Computed values

formula & space group & system & method & result & experiment \\
\hline
YGaN$_{2}$ & P4/mmm, No. 123 & cell parameters taken from YInN$_{2}$ & DFT (PBE) & elastic stiffness coefficient c$_{33}$ 160.4 GPa; elastic stiffness coefficient c$_{44}$ 89.31 GPa & - \\
NaNbS2 & P63/mmc & - & DFT (PBE) & elastic stiffness coefficient c$_{33}$ 137.4 GPa; elastic stiffness coefficient c$_{44}$ 39.90 GPa & - \\
MgCdSe2 & R-3m & on the lattice of MgZnSe2 & vdW-DF-cx & elastic stiffness coefficient c$_{33}$ 153.2 GPa; elastic stiffness coefficient c$_{44}$ 63.99 GPa & - \\
Cd$_{2}$HgSSe$_{2}$ & I$\bar{4}$m2, No. 119 & - & revPBE+D3(BJ) & elastic stiffness coefficient c$_{33}$ 60.52 GPa; elastic stiffness coefficient c$_{44}$ 18.75 GPa; isotropic Poisson ratio (VRH) 0.394; polycrystalline longitudinal elastic wave velocity v$_{l}$ 3.359 km/s; transverse elastic wave velocity in the polycrystal 1.403 km/s; elastic-constant Debye temperature T$_{D}$ 156.5 K & - \\
geikielite (MgTiO$_{3}$) & R$\bar{3}$, No. 148 & - & DFT (PBEsol) & elastic stiffness coefficient c$_{33}$ 267.1 GPa; elastic stiffness coefficient c$_{44}$ 80.28 GPa; isotropic Poisson ratio (VRH) 0.280; polycrystalline longitudinal elastic wave velocity v$_{l}$ 8.626 km/s; transverse elastic wave velocity in the polycrystal 4.766 km/s; elastic-constant Debye temperature T$_{D}$ 729.0 K & longitudinal speed of sound = 8.38 km/s (ilmenite structure, polycrystal), transverse speed of sound = 4.49 km/s (ilmenite structure, polycrystal), Debye temperature = 687 K (from elastic constants, from the density and sound velocities measured by Liebermann) \\
InAlP$_{2}$ & P3m1, No. 156 & - & DFT (PBEsol) & elastic stiffness coefficient c$_{33}$ 153.1 GPa; elastic stiffness coefficient c$_{44}$ 30.24 GPa & - \\
wurtzite CdTe & P6$_{3}$mc, No. 186 & - & DFT (PBE) & elastic stiffness coefficient c$_{33}$ 61.82 GPa; elastic stiffness coefficient c$_{44}$ 11.01 GPa; isotropic Poisson ratio (VRH) 0.335; polycrystalline longitudinal elastic wave velocity v$_{l}$ 3.085 km/s; transverse elastic wave velocity in the polycrystal 1.538 km/s; elastic-constant Debye temperature T$_{D}$ 155.2 K & CdTe (F-43m): Debye temperature = 164 K (from elastic constants); CdTe (zincblende, F-43m): Poisson's ratio = 0.41, longitudinal speed of sound = 3.35 km/s, transverse speed of sound = 1.7 km/s (300 K) \\
MgCd$_{2}$Te$_{3}$ & P6$_{3}$mc, No. 186 & - & DFT (PBE) & elastic stiffness coefficient c$_{33}$ 60.13 GPa; elastic stiffness coefficient c$_{44}$ 10.63 GPa; isotropic Poisson ratio (VRH) 0.339; polycrystalline longitudinal elastic wave velocity v$_{l}$ 3.240 km/s; transverse elastic wave velocity in the polycrystal 1.600 km/s; elastic-constant Debye temperature T$_{D}$ 162.4 K & - \\